Calculated properties

## MgB$_{4}$ [No. 12]
r2SCAN+rVV10 results
formation enthalpy: -0.16 eV/atom
experimental value: MgB4 (Pnma): formation enthalpy = -105.02 kJ/mol, or -0.21769 eV/atom (powder, 298.15 K, equilibrium pressure)

## V4Mn3Co [Im-3m]
DFT (r2SCAN) results
G: 106 GPa
E: 194 GPa

## Nd$_{3}$YAl$_{4}$O$_{12}$ [No. 167], (11$\bar{2}$0)-oriented surface
DFT (r2SCAN) results
γ$_{surf}$: 1.61 J m-2

## Sr$_{2}$EuBiO$_{6}$ [No. 14], helium interstitial
DFT (r2SCAN) results
remark: in a cell of 20 atoms
interstitial helium binding energy: -1.14 eV
lattice volume expansion due to a single helium interstitial: 4.2 Å^3

## CaO$_{3}$ [No. 41]
r2SCAN+rVV10 results
G: 30 GPa
E: 80 GPa

## Mg$_{2}$CrVN$_{4}$ [No. 10]
DFT (r2SCAN) results
ρ: 4.71 g/cm3
energy above the lowest-energy combination of other phases: 38 meV atom⁻¹
cohesive energy E$_{c}$: 4.89 eV/atom
electronic DOS g(E$_{F}$): 0.14 per eV per atom

## Hf$_{2}$Ta$_{4}$Rh$_{5}$Ir$_{2}$Sb$_{7}$ [No. 1], (1$\bar{1}$0)-oriented surface
DFT (r2SCAN) results
γ$_{surf}$: 1.71 J m-2

## Pd$_{2}$Al [No. 139], (103)-oriented surface
DFT (r2SCAN) results
work function φ: 4.78 eV

## K$_{3}$Ca$_{12}$Bi$_{4}$Se$_{3}$Br$_{9}$ [No. 155]
DFT (r2SCAN) results
B$_{0}$: 26 GPa

## Li$_{2}$SrAl$_{2}$O$_{2}$N$_{2}$ [No. 84]
r2SCAN+rVV10 results
net magnetic moment μ: 0.00 μB/atom

## NbSbO$_{4}$ [No. 33]
DFT (r2SCAN) results
mean atomic volume: 13.6 A^3/atom
experimental value: volume = 13.47 Å³/atom (diffraction)

## Ag$_{12}$Cu$_{4}$TeBr$_{15}$ [No. 217]
DFT (r2SCAN) results
ρ: 5.24 g/cm3
energy above the lowest-energy combination of other phases: 43 meV atom⁻¹
cohesive energy E$_{c}$: 2.63 eV/atom
electronic DOS g(E$_{F}$): 0.32 per eV per atom

## GaSbO$_{4}$ [No. 30]
G0W0@r2SCAN results
calculated electronic energy gap E$_{g}$ in the G0W0 approximation: 3.84 eV

## Li3Cd4SbTe8 [P-4]
r2SCAN+rVV10 results
ρ: 5.06 g/cm3
energy above the lowest-energy combination of other phases: 77 meV atom⁻¹
cohesive energy E$_{c}$: 2.60 eV/atom

## Ga$_{4}$Ti$_{7}$O$_{16}$ [No. 194]
DFT (r2SCAN) results
formation enthalpy: -2.74 eV/atom

## TiW$_{2}$O$_{6}$ [No. 60], (210)-oriented surface
DFT (r2SCAN) results
γ$_{surf}$: 1.18 J m-2